Simulation summary

DFT (r2SCAN) predicts that Ag₂CaMg₂ in #139 ((100) biaxial strain, ε = -1%) (remark: doubtful: the k-mesh, or the interpolation on it, may be too coarse; without LO-TO splitting) has a highest zone-center phonon of 278 cm⁻¹.
DFT-PBEsol predicts that CGe₃Si₆ in #8 (-3% axial strain in the [001] direction) (remark: without LO-TO splitting) has a highest zone-center phonon of 654 cm⁻¹.
DFT-PBEsol predicts that Cl₃Li₂Tl in #71 (remark: without LO-TO splitting) has a highest zone-center phonon of 350 cm⁻¹.
WC gives LaGaSe2 in R-3m (remark: without LO-TO splitting) a highest zone-center phonon of 162 cm⁻¹.
GAM predicts that As₃Be₄Na in #123 (remark: without LO-TO splitting) has a highest zone-center phonon of 558 cm⁻¹.
hybrid DFT (HSE06) predicts that K₂Na₂Te₄Ti in #21 ((100) biaxial strain, ε = +2%) (remark: without LO-TO splitting) has a highest zone-center phonon of 292 cm⁻¹.
MACE-MPA-0 (machine-learned potential) predicts that Ge₃HfO₁₂Sr₄ in #2 (remark: without LO-TO splitting) has a highest zone-center phonon of 799 cm⁻¹.
EAM (force field) gives AgCu₂Pd₃ in #164 (remark: without LO-TO splitting) a highest zone-center phonon of 234 cm⁻¹.
MACE-MPA-0 (machine-learned potential) predicts that CoSi₂Zr₂ in #71 (remark: without LO-TO splitting) has a highest zone-center phonon of 330 cm⁻¹.
hybrid DFT (HSE06) gives ordered In₀.₇₅Ga₀.₂₅Sb in #115 (remark: without LO-TO splitting) a highest zone-center phonon of 208 cm⁻¹.
HSE12s predicts that Al₄NiRh in #97 (remark: without LO-TO splitting) has a highest zone-center phonon of 379 cm⁻¹.
Experiment gives unstrained GaAs (F-43m) a highest zone-centre phonon of 269.1 cm⁻¹ (polycrystal, 295 K, micro-Raman). GFN1-xTB (tight binding) gives ZB gallium(III) arsenide (under +6.75% shear between [001] and [110]) (remark: without LO-TO splitting) a highest zone-center phonon of 226 cm⁻¹.
r2SCAN+rVV10 predicts that MnSeF in P3m1 (remark: without LO-TO splitting) has a highest zone-center phonon of 313 cm⁻¹.
hybrid DFT (HSE06) gives InLaAg2 in Fm-3m (remark: without LO-TO splitting) a highest zone-center phonon of 134 cm⁻¹.
DFT-PBEsol gives ordered InP₀.₁₂₅As₀.₈₇₅ in #160 (remark: without LO-TO splitting) a highest zone-center phonon of 309 cm⁻¹.
DFT (r2SCAN) gives CaO₃ in #41 ((001) biaxial strain, ε = +1%) (remark: without LO-TO splitting) a highest zone-center phonon of 930 cm⁻¹.
HSE12s+SOC predicts that SrCu2Te2 in I4/mmm (-2.4% uniaxial strain along [100]) (remark: without LO-TO splitting) has a highest zone-center phonon of 138 cm⁻¹.
DFT-PBEsol gives Au₂RhTa in #123 (remark: without LO-TO splitting) a highest zone-center phonon of 183 cm⁻¹.
PET-OMat-S (machine-learned potential) gives LiPtGa in P63/mmc (remark: without LO-TO splitting) a highest zone-center phonon of 435 cm⁻¹.
DFT-PBEsol predicts that CuLaMgP₂ in #156 (ε_biax = -2.4% in the (112̄0) plane, all other strains zero) (remark: without LO-TO splitting) has a highest zone-center phonon of 404 cm⁻¹.
DFT (r2SCAN) gives CdZnSi2As4 in I-4 (+2% biaxial strain in the (100) plane) (remark: without LO-TO splitting) a highest zone-center phonon of 382 cm⁻¹.
PET-MAD-S 1.6+D3(BJ) (machine-learned potential) gives CdHg₃SeTe₃ in #25 (remark: without LO-TO splitting) a highest zone-center phonon of 164 cm⁻¹.
DFT (r2SCAN) predicts that AgIrS₂ in #160 (remark: without LO-TO splitting) has a highest zone-center phonon of 342 cm⁻¹.
DFT-PBEsol predicts that AlGa₂Sb₅Tl₂ in #160 (remark: without LO-TO splitting) has a highest zone-center phonon of 304 cm⁻¹.
DFT (r2SCAN) gives stannite Cu₂HgSiTe₄ in #121 (remark: without LO-TO splitting) a highest zone-center phonon of 351 cm⁻¹.
DFT (r2SCAN) gives As₂CsMg₄P in #123 ((100) biaxial strain, ε = +1%) (remark: without LO-TO splitting) a highest zone-center phonon of 321 cm⁻¹.
hybrid DFT (HSE06) predicts that aluminium sulfide in #167 (P = 4 GPa) (remark: without LO-TO splitting) has a highest zone-center phonon of 444 cm⁻¹.
HISS predicts that WIr2Ni in I4/mmm (remark: without LO-TO splitting) has a highest zone-center phonon of 263 cm⁻¹.
DFT-PBEsol predicts that CuGeS₄Tl in #82 (remark: without LO-TO splitting) has a highest zone-center phonon of 373 cm⁻¹.
DFT-PBEsol gives AuPt₂Sc₃ in #123 (remark: without LO-TO splitting) a highest zone-center phonon of 254 cm⁻¹.
DFT-PBEsol predicts that Co₂MoTi₃ in #42 (remark: without LO-TO splitting) has a highest zone-center phonon of 307 cm⁻¹.
DFT (r2SCAN) gives Heusler AlCo₂Nb ((001) biaxial strain, ε = +0.8%) (remark: without LO-TO splitting) a highest zone-center phonon of 326 cm⁻¹.